We ran PBE+D3(BJ) on the neutral point defect V_S in WSSe (No. 164) (under +1.5% of biaxial strain in the (0001) plane (on the ordered crystal's own axes), 24-atom cell, from the pure elements) and found that its formation energy is 3.84 eV.
When In3Se2S (No. 8) is calculated with PBE+D3(BJ), the atomic volume is 28.0 Å³/atom.
We ran GGA-PBEsol on WCrB8 (No. 12) and found that its lattice constant a is 7.440 Å, its lattice parameter b is 2.904 Å and its c lattice constant is 7.406 Å.
When the (11-20) surface plane of CdSnSbBi (No. 160) (9.4 Å film) is calculated with GGA-PBEsol (remark: doubtful), the electron work function is 4.38 eV.
We ran GGA-PBE on cadmium metasilicate (No. 12) and found that its shortest interatomic distance is 1.606 Å.
When the (001) surface of diamond-cubic Ge (Fd-3m) (5.8 Å film, hydrogen-capped) is calculated with GGA-PBE, the film thickness t between the outermost non-hydrogen atom centers is 4.213 Å and the d_min (non-H atoms only) is 2.469 Å.
When the (11-20) surface plane of CuPt-ordered In0.5Ga0.5Sb (11.4 Å film) is calculated with PBE+D3, the conduction band minimum below the vacuum level is 4.07 eV.
When ordered Mg0.5Cd0.5SnO3 (No. 26) is calculated with r²SCAN (remark: doubtful: it includes the strain energy of another functional's geometry), the E_f is -1.98 eV per atom.
When hexagonal ReB2 (P63/mmc) is calculated with r²SCAN, the lattice constant a is 2.905 Å and the c lattice constant is 7.480 Å. When ReB2 (P63/mmc) is measured, a = 2.9, c = 7.478 Å (diffraction).
When the neutral point defect Hf_Zr (site 1 of 2) in ordered Hf0.25Zr0.75O2 (No. 38) (24-atom cell) is calculated with HSE06@PBE, the theoretical widest band gap in the vicinity of the Fermi level is 6.211 eV and the theoretical gap between the highest occupied and lowest unoccupied levels is 6.211 eV.
We ran LDA on zinc-blende cadmium selenide (No. 216) and found that its bulk modulus is 58 GPa. Experimentally, CdSe (wurtzite, P63mc) has a bulk modulus of 53 GPa.
We ran r²SCAN on the (010) surface plane of Zr4CN3 (No. 12) (4.8 Å film) and found that its electron work function is 3.51 eV.
When LiSe (No. 194) is calculated with r²SCAN+rVV10, the atomic volume is 19.2 Å³/atom.
When the point defect Co_Li in LiAgCl2 (No. 166) (1 in 7) is calculated with GGA-PBEsol, the lattice constant a is 3.620 Å, the c lattice constant is 22.01 Å, the mean dopant-site bond length (CN = 6) is 2.382 Å and the relative change in volume per atom is -1.915 %.
When the neutral point defect Br_Cl in Sr2H2ClBr (No. 99) (24-atom cell) is calculated with GGA-PBEsol, the theoretical widest band gap in the vicinity of the Fermi level is 3.555 eV and the theoretical gap between the highest occupied and lowest unoccupied levels is 3.555 eV.
We ran r²SCAN on InGe14Si3 (P31m) (close pair) (remark: doubtful: the reference from which the result counts may be unsound) and found that its defect–defect interaction energy (negative if attractive) is 0.460 eV.